Computed values

Crystal	Symmetry	System	Method	Remark	Result	experimental value
ZnSnO2	P3m1	-	MACE-MPA-0 (machine-learned potential)	doubtful: it relaxed to a cell whose proportions differ from the given one's by over 8%	volume 17 Å³ per atom	-
TcWO6	P4/mmm	on the lattice of ReTcO6	optB88-vdW	-	density of states within about 0.2 eV of the Fermi level 0.194 states/eV per atom	-
TaNbN2	Imm2	-	MACE-MPA-0 (machine-learned potential)	-	shear modulus (Hill average) 172.7 GPa; Young's modulus (Hill average) 453.9 GPa; Poisson's ratio (Hill average) 0.314; longitudinal speed of sound in a polycrystal 7.451 km/s; transverse speed of sound in a polycrystal 3.878 km/s; elastic Debye temperature 582.5 K	-
Ti5C2N3	C2/m	+1.5% biaxial strain in the (001) plane, other dimensions held	DFT (r2SCAN)	-	mean distance to the nearest neighbour 2.127 Å; shortest distance from C to its first shell of neighbours 2.110 Å; longest distance from C to its first shell of neighbours 2.168 Å	-
Ti2VHfO8	Cmm2	-	PET-OMat-S (machine-learned potential)	-	lowest optical phonon at the zone centre (negative if imaginary) -77.82 cm⁻¹	-
diamond cubic Si	Fd-3m	-	DFT-PBE	without LO-TO splitting	highest zone-center phonon 502 cm⁻¹	highest zone-centre phonon 520.2 cm⁻¹ (diamond, single crystal, 298 K, Raman scattering)
t-ZrO2	-	+2.4% uniaxial strain along [001], other dimensions held	rigid-ion Morse (force field)	doubtful: this method may have relaxed the cell to another structure than the given one	lowest optical phonon at the zone centre (negative if imaginary) 402.7 cm⁻¹	-
Co8NbTa2Ti	R3m	-1.6% uniaxial strain along [0001]	DFT-PBEsol	-	mean transverse strain 0.411 %	-
In2TeSe	P4/mmm	at 3 GPa	rev-vdW-DF2	-	volume 25 Å³ per atom	-
SiO2	Cc	-4.5% uniaxial strain along [100], other dimensions held	DFT (r2SCAN)	-	theoretical smallest direct gap 6.363 eV	unstrained SiO2 (P42/mnm): optical gap 8.75 eV (single crystal, 290 K, optical absorption threshold)
Ga4AlP5	I-4	-	DFT-PBEsol	-	formation energy -0.4 eV per atom	-
CoRuSi2	P2_1	-	SevenNet-l3i5 (machine-learned potential)	-	bulk modulus 193 GPa	-
baddeleyite-type NbNO	P21/c	+1.5% biaxial strain in the (001) plane	MACE-MPA-0 (machine-learned potential)	-	energy relative to the unstrained cell 5.784 meV/atom; mean in-plane stress, positive in tension 5.470 GPa	-
NbTaCN	P-6	+0.75% biaxial strain in the (11-20) plane	DFT-PBE	-	density of states within about 0.4 eV of the Fermi level 0.360 states/eV per atom; energy relative to the unstrained cell 1.964 meV/atom; mean in-plane stress, positive in tension 3.796 GPa	-
PtSSe	-	sheet	DFT-PBEsol	-	mean distance to the nearest neighbour 2.414 Å; height between the outermost atoms 2.699 Å; lattice constant a 3.612 Å; lattice constant b 18.78 Å; mean distance from the Pt site to its 6 nearest neighbours 2.437 Å	-
Pb2GeS3	P-3m1	-	DFT-PBE	-	theoretical band gap 0.3 eV	-